Computed values

[PBE] AlIn3P2Sb2 (Cm): D_calc = 4.756 g/cm3, average nearest-neighbor distance ⟨dNN⟩ = 2.565 angstrom, a-axis length = 14.50 angstrom, unit cell dimension b = 4.380 angstrom, length of lattice vector c = 7.555 angstrom, conventional unit-cell parameter β = 99.83 degrees
[PET-OMAD-S (machine-learned potential)] In3GaPSb3 (Pmm2): volume = 31 Å3/atom
[LDA] SnCuO2 (P4mm), sheet, 3 layers (remark: doubtful: it includes the strain energy of another functional's geometry): cleaving energy = 0.2 J/m²
[PBE] Ti3Co2NiSi3(110) surface (Amm2), 3.5 Å thick: D(E) averaged from about 0.2 eV below to about 0.2 eV above EF = 0.735 states/eV per atom
[r2SCAN] PtCu2(010) surface (P2_1/m), 6.8 Å thick: average nearest-neighbor distance ⟨dNN⟩ = 2.513 angstrom, slab thickness between the outermost nuclei = 5.229 angstrom, minimum interatomic distance = 2.477 angstrom
[PBE] layered hexagonal AlN (P63/mmc), (11-20) surface, 8.3 Å film: surface energy per unit area = 2.0 J/m²
[PBE] Nb (Im-3m), (001) surface, 4.9 Å film (remark: doubtful: it includes the strain energy of another functional's geometry): surface energy per unit area = 2.3 J/m²; vs experiment: Nb (Im-3m): mean surface energy 2.1 J/m² (high temperature, near melting point)
[r²SCAN+rVV10] boron nitride (BN) (P-6m2), 2D sheet, thickness 1 layer: computed energy gap = 5.2 eV; vs experiment: BN (P-6m2): optical gap 5.83 eV (film, 1 layer, UV-vis absorption)